First-principles data

orthorhombic Sn3Pt2Ca2 (space group Cmcm) was studied in r²SCAN+rVV10, where its average volume per atom equals 23.1 Å^3/atom.
hexagonal NbLiO2 (space group P63/mmc) was studied in r²SCAN+rVV10, where its average volume per atom equals 9.4 Å^3/atom. As measured, it has a volume of 9.66 Å³/atom (diffraction).
tetragonal OsEu2H5 (space group I4mm) was studied in r2SCAN meta-GGA, where its average volume per atom equals 12.8 Å^3/atom.
Within r2SCAN meta-GGA, orthorhombic RuVP2 (space group Pmc21) is found to have an average volume per atom of 13.4 Å^3/atom.
VMnP2 (space group Pmc21) (no spin) was studied in r2SCAN meta-GGA, where its average volume per atom equals 12.2 Å^3/atom.
CuCrAs2S6 (space group P-31c) was studied in r²SCAN+rVV10, where its average volume per atom equals 20.0 Å^3/atom.
trigonal Sn3Sr9N2 (space group P-3m1) was studied in r2SCAN meta-GGA, where its average volume per atom equals 31.3 Å^3/atom.
GaSiSe (space group R3m) was studied in r²SCAN+D4, where its average volume per atom equals 23.5 Å^3/atom.